Computed values

In2Si (space group #225)
functional: r2SCAN meta-GGA
atomic volume: 25.2 Å^3/atom

HfMn2AsP (space group #107)
functional: r2SCAN meta-GGA
atomic volume: 13.8 Å^3/atom

β-CsPbI3
functional: r2SCAN meta-GGA
atomic volume: 49.5 Å^3/atom
experimental value: CsPbI3 (Pnma): volume = 47.46 Å³/atom (295 K, diffraction)

In2PSb (space group #115), under 4.5 GPa pressure
functional: DFT-LDA
atomic volume: 21.9 Å^3/atom

Lu2Si2S7 (space group #12)
functional: MACE-MPA-0 (machine-learned potential)
atomic volume: 23.9 Å^3/atom

Na2MnSnO4 (space group #10), NSP calculation
functional: DFT (PBEsol)
atomic volume: 11.2 Å^3/atom

YLuGe2O7 (space group C2)
functional: DFT (PBEsol)
atomic volume: 13.8 Å^3/atom

Zr2MnCd (space group #123), under 7.5 GPa pressure
functional: HSE06 hybrid DFT
atomic volume: 17.9 Å^3/atom

MgHf2Ni4Al (space group #164)
functional: r2SCAN meta-GGA
atomic volume: 14.5 Å^3/atom

CuGaSi2O6 (space group R3), at 5 GPa
functional: PET-OMat-S (machine-learned potential)
atomic volume: 9.0 Å^3/atom

Zn3As2 (space group #167)
functional: r2SCAN meta-GGA
atomic volume: 18.7 Å^3/atom
experimental value: Zn3As2 (Pn-3m): volume = 19.61 Å³/atom (diffraction)

C7H5NO5 (space group #2), +1.5% equibiaxial strain in (001)
functional: PET-OMat-S+D3(BJ) (machine-learned potential)
atomic volume: 10.0 Å^3/atom
experimental value: unstrained C7H5NO5 (P-1): volume = 10.21 Å³/atom (298 K, diffraction)

Ga2AlAsP2 (space group #20)
functional: DFT (PBEsol)
atomic volume: 21.0 Å^3/atom

Cd4HgZnSe6 (space group #156)
functional: PET-OMAD-S (machine-learned potential)
atomic volume: 27.3 Å^3/atom

Tl2S (space group #164)
functional: HSE06 hybrid DFT
atomic volume: 33.4 Å^3/atom
experimental value: volume = 28.71 Å³/atom (diffraction)

BaGd2O4 (space group Pnma)
functional: PBE+U
atomic volume: 16.5 Å^3/atom

C8H6O4 (space group #2), under 4 GPa pressure
functional: r2SCAN+D3(BJ)
atomic volume: 7.9 Å^3/atom
experimental value: C8H6O4 (P-1) at ambient pressure: volume = 9.85 Å³/atom (298 K, diffraction)

PdCoO2 delafossite
functional: MACE-MPA-0 (machine-learned potential)
atomic volume: 11.0 Å^3/atom

La4PtSe3 (space group #65)
functional: DFT (PBEsol)
atomic volume: 27.3 Å^3/atom

Mg4BC (space group #164), P-3m1-ordered, unlike-pair fraction 0%
functional: PET-OMat-S (machine-learned potential)
atomic volume: 15.2 Å^3/atom

C6F4S4 (space group #14)
functional: PET-MAD-S 1.6+D3(BJ) (machine-learned potential)
atomic volume: 15.6 Å^3/atom

Au5Mn2Sb (space group #139)
functional: r2SCAN meta-GGA
atomic volume: 18.1 Å^3/atom

SrCu2Ga2 (space group #129)
functional: MACE-MPA-0 (machine-learned potential)
atomic volume: 19.4 Å^3/atom

GeSb6S10 (space group #166), under 0.5 GPa pressure
functional: r2SCAN+rVV10
atomic volume: 23.4 Å^3/atom

CuSb (space group #11), under 2 GPa pressure
functional: DFT (PBEsol)
atomic volume: 17.9 Å^3/atom

La4Ag3Au (space group #123), under 4 GPa pressure
functional: BEEF-vdW
atomic volume: 26.6 Å^3/atom

TiNb3Co7Cu (space group #160), under uniaxial strain of -1.5% in the [11-20] direction
functional: MACE-MPA-0 (machine-learned potential)
atomic volume: 12.8 Å^3/atom

La2TaNbO8 (space group #5), +1.6% equibiaxial strain in (100)
functional: SevenNet-l3i5 (machine-learned potential)
atomic volume: 14.4 Å^3/atom

Ta3NbO10 (space group Cm), +0.8% biaxial strain in the (001) plane
functional: r2SCAN meta-GGA
atomic volume: 14.0 Å^3/atom

Fe3AlSn2 (space group #191)
functional: WC
atomic volume: 16.4 Å^3/atom

Cu2AuAl (space group P4/mmm)
functional: r2SCAN meta-GGA
atomic volume: 13.7 Å^3/atom

Sn3P4 (space group #215), +0.8% equibiaxial strain in (111)
functional: HSE06 hybrid DFT
atomic volume: 25.3 Å^3/atom